Computed values

Calculations on Ga3Al2P5 (space group R3m) with PBEsol yield a volume per atom of 20.3 Å³/atom. Calculations on Ge2STe (space group No. 123) with PBE yield a minimum optical phonon frequency ω_min at the Γ point (imaginary modes negative) of -157.5 cm^-1. Calculations on IrPt2NiSi4 (space group No. 6) with MACE-MPA-0 (machine-learned potential) (remark: without LO-TO splitting) yield a highest-frequency Γ mode without LO–TO splitting of 415 cm^-1. Calculations on VReS4 (space group No. 164) (+1.5% (0001) biaxial strain, out-of-plane dimension fixed) with PBE+D3(BJ) yield a DOS within ~0.4 eV of E_F of 0.681 states/eV per atom, a DOS spin polarization near E_F of -6.38 %, a maximum local spin moment of 0.607 Bohr magnetons, an E(ε) − E(0) of 3.816 meV/atom and an average in-plane stress (tensile positive) of 2.331 GPa. With PET-MAD-S 1.6 (machine-learned potential), we obtain for In5Sb4As (space group No. 160) a minimum optical phonon frequency ω_min at the Γ point (imaginary modes negative) of 26.99 cm^-1. Calculations on a 2D form of Al2BN3 (+2% in-plane biaxial strain) with r²SCAN yield a valence band maximum below the vacuum level of 5.55 eV. With PBE, we obtain for TiSi2O6 (space group No. 5) (remark: doubtful) a directional harmonic mean hole mass ⟨1/m_h*⟩⁻¹ of 2.646 m_0. With LDA, we obtain for Y2Ga2AlInN6 (space group No. 1) (-1.5% [001] uniaxial strain) a directional harmonic mean hole mass ⟨1/m_h*⟩⁻¹ of 1.520 m_0, an E(ε) − E(0) of 1.280 meV/atom and a uniaxial stress (tension positive) of -1.962 GPa. As measured, LaRh3B (Pm-3m) has a volume of 15.27 Å³/atom (diffraction). With WC, we obtain for LaRh3B (space group No. 221) a volume per atom of 15.3 Å³/atom. Calculations on RuRhAgAl (space group No. 216) with PBE (remark: without LO-TO splitting) yield a highest-frequency Γ mode without LO–TO splitting of 255 cm^-1. Calculations on NbMoCSi (space group R3m) with PBEsol yield a DOS within ~0.2 eV of E_F of 0.858 states/eV per atom and a Fermi-surface average of v_F of 3.619 10⁵ m/s. With PBEsol, we obtain for Ta3Hf4TiSi8 (space group No. 25) a DOS within ~0.4 eV of E_F of 0.529 states/eV per atom. In the lab, MgV2O4 (Fd-3m) shows a volume of 10.66 Å³/atom (diffraction). With CHGNet 0.3.0 (machine-learned potential), we obtain for spinel MgV2O4 (remark: not the ground state) a volume per atom of 11.3 Å³/atom. Measurements on unstrained GaP (F-43m) find an electronic permittivity of 9.07 and a refractive index of 3.3 (300 K). Calculations on gallium phosphide (space group No. 166) ((11-20) biaxial strain, ε = -0.5%) with r²SCAN yield a minimum optical phonon frequency ω_min at the Γ point (imaginary modes negative) of 75.62 cm^-1, a mean electronic dielectric constant ε_∞ of 10.92 and a long-wavelength refractive index n_∞ averaged over polarisation directions of 3.305. Calculations on WCo4Ni3 (space group No. 115) with PBE (remark: doubtful: it includes the strain energy of another functional's geometry) yield an E_form of 0.02 eV per atom. Calculations on AlB5N6 (space group No. 189) ((0001) biaxial strain, ε = +4.5%) with PBE+D3(BJ) yield an out-of-plane strain normal to (0001) of -0.201 %. Calculations on TaWCo6 (space group No. 123) with PBEsol yield a DOS within ~0.2 eV of E_F of 0.896 states/eV per atom. With PBEsol, we obtain for In2GaSb3 (space group No. 164) an E_form of 0.02 eV per atom. Calculations on HfMoCo2Si2 (space group Pmc21) with PBEsol yield a DOS within ~0.4 eV of E_F of 0.588 states/eV per atom. Calculations on antimony trichloride (space group No. 148) (1 GPa) with rev-vdW-DF2 yield an electron effective mass of 1.18 m_0. With LDA, we obtain for Hg2SeS (space group No. 115) ((100) biaxial strain, ε = -2.4%) an E(ε) − E(0) of 7.899 meV/atom and an average in-plane stress (tensile positive) of -1.975 GPa. With PBEsol, we obtain for KLiNb2O6 (space group No. 5) ((001) biaxial strain, ε = +1.6%) an E(ε) − E(0) of 4.158 meV/atom and an average in-plane stress (tensile positive) of 3.384 GPa. With PBE0, we obtain for MgScS2I (space group No. 119) ((001) biaxial strain, ε = -1.5%) a theoretical band gap of 3.89 eV. With revTPSS, we obtain for phenacite-type germanium nitride (initialized in the P63 phase) an energy relative to the P63/m phase of 0.00 meV/atom.